DFT results

cubic iridium oxide (Pa$\bar{3}$, #205) | r2SCAN | E$_{form}$: -0.86 eV atom⁻¹ [expt.: IrO2 (P42/mnm): formation enthalpy = -242 kJ/mol]
monoclinic HfO$_{4}$W (P2$_{1}$, #4) | rSCAN (remark: doubtful: it includes the strain energy of another functional's geometry) | E$_{form}$: -2.81 eV atom⁻¹
hexagonal Ga$_{2}$La (P6/mmm, #191) | LDA (remark: doubtful: it includes the strain energy of another functional's geometry) | E$_{form}$: -0.72 eV atom⁻¹ [expt.: formation enthalpy = -207 kJ/mol (298.15 K, liquid gallium solution calorimetry)]
orthorhombic ordered In$_{0.5}$Ga$_{0.5}$As$_{0.5}$P$_{0.5}$ (Pmn2$_{1}$, #31) | PET-MAD-S 1.6 (machine-learned potential) | E$_{form}$: -0.41 eV atom⁻¹
monoclinic NbS$_{4}$W (Cm, #8) | LDA (remark: doubtful: it includes the strain energy of another functional's geometry) | E$_{form}$: -1.14 eV atom⁻¹
In3GaPSbAs2 (Pm) | PET-OMAD-S (machine-learned potential) | E$_{form}$: -0.17 eV atom⁻¹
zinc-blende mercury telluride | PBE (remark: doubtful: it includes the strain energy of another functional's geometry) | E$_{form}$: -0.15 eV atom⁻¹ [expt.: formation enthalpy = -7.6 kcal/mol (298 K)]
monoclinic Mg$_{5}$O$_{7}$Zn$_{2}$ (C2/m, #12) | MACE-MPA-0 (machine-learned potential) | E$_{form}$: -2.43 eV atom⁻¹
tetragonal BiPPd$_{2}$Sr (I4mm, #107) | r2SCAN | E$_{form}$: -0.70 eV atom⁻¹
MgZn4S3O2 (Imm2) | MACE-MPA-0 (machine-learned potential) | E$_{form}$: -1.23 eV atom⁻¹
monoclinic AlGaO$_{3}$ | PBE | E$_{form}$: -2.41 eV atom⁻¹
trigonal NbS$_{8}$Sn$_{3}$ (P$\bar{3}$m1, #164), 2D form, 1 ML | vdW-DF-C09 | E$_{form}$: -0.63 eV atom⁻¹
rhombohedral Co$_{3}$Fe$_{3}$LiSi$_{4}$ (R3m, #160) | PET-OMat-S (machine-learned potential) | E$_{form}$: -0.38 eV atom⁻¹
monoclinic S$_{3}$SeSnTa (Pm, #6), 2D form, 1 ML | PBE (remark: doubtful: it includes the strain energy of another functional's geometry) | E$_{form}$: -0.65 eV atom⁻¹
trigonal C$_{2}$InV (P3m1, #156) | PBE | E$_{form}$: 0.64 eV atom⁻¹
trigonal NiRu$_{2}$ (P$\bar{3}$m1, #164) | MACE-MPA-0 (machine-learned potential) | E$_{form}$: 0.14 eV atom⁻¹